C4H9FNO3P (P212121): calculated and measured properties

### Volume
| source | value | notes |
|---|---|---|
| r2SCAN+rVV10 | 8.28 Å³/atom | calculated |
| measured | 8.62 Å³/atom | 298 K, diffraction |